Calculated properties

B3InN4 [P3m1, no. 156]
functional: DFT-PBEsol
remark: without LO-TO splitting
top zone-centre optical mode: 1194 cm^-1

CoNiPt2(110) surface [Pmm2, no. 25], 6.5-Å-thick slab
functional: DFT-PBEsol
electronic density of states near the Fermi level (within about 0.2 eV): 1.283 states/eV per atom
maximum spin magnetic moment on a single atom: 2.031 μ_B

As2SbSn [R3m, no. 160], substitutional Bi on the Sn site, 1 of 7 replaced
functional: rVV10
electronic density of states near the Fermi level (within about 0.4 eV): 0.447 states/eV per atom

Ti2MoSi2 [P4/mbm], neutral Mo vacancy, 40-atom cell, from the pure elements
functional: PET-OMat-S (machine-learned potential)
E_form: 2.70 eV

As2Te3, substitutional Cl on the Te site (3-fold site) in a sheet, 8.33% Cl doping
functional: DFT-PBEsol
remark: doubtful
work function: 4.31 eV

LaPt2Zn2 [I4/mmm], (100) surface, 4.0 Å film
functional: DFT-PBEsol
work function: 3.81 eV

Ca5Ge3 [I4/mcm, no. 140], substitutional Si on the Ge site (8-fold site), 1 of 12 replaced
functional: rSCAN
remark: doubtful: it includes the strain energy of another functional's geometry
energy of substitution: 0.55 eV

orthorhombic O3PbZr, substitutional P on the O site (site 5 of 5), 1 of 24 replaced
functional: DFT-HSE06
calculated largest energy gap near the Fermi level: 1.076 eV
calculated E_LUMO − E_HOMO: 0.947 eV
total magnetic moment per cell: 1 μ_B
maximum spin magnetic moment on a single atom: 0.475 μ_B

BaMgBiF [P4/nmm], (100) surface, 13.9 Å film
functional: DFT-HSE06
electron affinity: 2.18 eV

BiCaClO2(110) surface [P21/m, no. 11], 10.2-Å-thick slab
functional: sX-LDA
calculated band gap Eg: 3.93 eV

AgPt2Sn4 [R-3m, no. 166], substitutional Sb on the Sn site (4-fold site), 1 of 16 replaced
functional: SevenNet-l3i5 (machine-learned potential)
energy of substitution: 0.19 eV

Ta11Nb [Cmmm], (010) surface, 13.9 Å film
functional: DFT-PBEsol
electronic density of states near the Fermi level (within about 0.2 eV): 1.309 states/eV per atom

Hg2MgS3Se2Zn2 [C2, no. 5]
functional: DFT-HSE06
V/N: 24.1 Å3/atom

MgS4ScTi [Imma, no. 74], substitutional Co on the Ti site, 1 of 4 replaced
functional: DFT-PBEsol
electronic density of states near the Fermi level (within about 0.4 eV): 0.406 states/eV per atom
degree of spin polarisation around EF: 48.57 %
total magnetic moment per cell: 2.769 μ_B
maximum spin magnetic moment on a single atom: 0.752 μ_B

AlPb2Ti5 [I4/mcm, no. 140]
functional: EV93
electronic density of states near the Fermi level (within about 0.4 eV): 1.113 states/eV per atom

La4N2O3 [C2/m, no. 12]
functional: DFT-HSE06
calculated minimum direct band gap: 2.833 eV

AgLi3Sc4Se8 [I-4, no. 82]
functional: DFT-r2SCAN
mh* (harmonic average over directions): 0.656 m_e
excess enthalpy over a mechanical mixture of P-421m ScAgSe2 and P-421m ScLiSe2: 0.302 meV/atom

AgAl6 [R-3m], Pb substituting for Ag, 1 in 4
functional: HSEsol
electronic density of states near the Fermi level (within about 0.4 eV): 0.313 states/eV per atom

cubic MgO2, substitutional Br on the Mg site, 1 of 8 replaced
functional: DFT-HSE06
remark: doubtful: it includes the strain energy of another functional's geometry
energy of substitution: 10.62 eV

MgPd4Sb3Sr2 [P-4m2, no. 115]
functional: PET-MAD-S 1.6 (machine-learned potential)
remark: doubtful: the cell is unstable against strain in DFT
G_VRH: 24.28 GPa
aggregate Young's modulus Y (VRH): 65.88 GPa
single-crystal elastic constant C11: 117.7 GPa
single-crystal elastic constant C12: 36.12 GPa
single-crystal elastic constant C13: 68.93 GPa
single-crystal elastic constant C33: 115.1 GPa

Ir2La6RhRu [R3, no. 146], substitutional Zr on the La site (site 2 of 2), 1 of 18 replaced
functional: DFT-r2SCAN
energy of substitution: 0.46 eV

B2Pt3(10-10) surface [R-3c, no. 167], 5.1-Å-thick slab
functional: PET-OMAD-S (machine-learned potential)
γ_surf: 1.51 J m⁻²

AlGa6Mg [P4/mmm, no. 123], substitutional Sn on the Ga site (next to 8 Ga and 4 Mg), 16.7% Sn doping
functional: r2SCAN-L
electronic density of states near the Fermi level (within about 0.4 eV): 0.390 states/eV per atom

Hf4N15OTa2Zr10 [P1, no. 1]
functional: DFT-r2SCAN
electronic density of states near the Fermi level (within about 0.4 eV): 0.275 states/eV per atom

Ge5Si [P21], neutral Ge vacancy (site 2 of 5), 24-atom cell
functional: DFT-r2SCAN
mean outward NN displacement Δr around the defect: -0.145 Å
displacement d_max of the most displaced host atom: 0.302 Å

CdCl6CsTl [P312, no. 149], neutral Cl vacancy, calculated in a cell of 27 atoms
functional: DFT-HSE06
calculated largest energy gap near the Fermi level: 1.871 eV
calculated E_LUMO − E_HOMO: 1.037 eV
total magnetic moment per cell: 1 μ_B
maximum spin magnetic moment on a single atom: 0.309 μ_B

NTa [I41md, no. 109]
functional: MACE-MPA-0 (machine-learned potential)
V/N: 10.9 Å3/atom
measured: NTa (P6/mmm): volume 11.28 Å³/atom (diffraction)

InPt3(0001) surface [P63/mmc, no. 194], 6.9-Å-thick slab
functional: WC
work function: 5.24 eV

Cd2Hg4Se3Te9Zn6 [Fmm2, no. 42]
functional: Stillinger-Weber (force field)
bulk modulus B0: 52 GPa

Al2GaLa5 [I4/mcm, no. 140], substitutional Sn on the Al site, 1 of 8 replaced
functional: DFT-r2SCAN
mean distance between the dopant and its 9 nearest neighbours: 3.310 Å
change in average atomic volume: 0.965 %

Al5Ni3Ru3Ta [P4mm, no. 99], substitutional Ag on the Ru site (next to 8 Al, 1 Ni and 5 Ru), 1 of 12 replaced
functional: DFT-r2SCAN
electronic density of states near the Fermi level (within about 0.4 eV): 0.480 states/eV per atom

Ge3Mo2Si [Cm, no. 8], neutral Mo vacancy (next to 8 Ge and 2 Si), calculated in a cell of 36 atoms
functional: DFT-HSE06
electronic density of states near the Fermi level (within about 0.4 eV): 0.117 states/eV per atom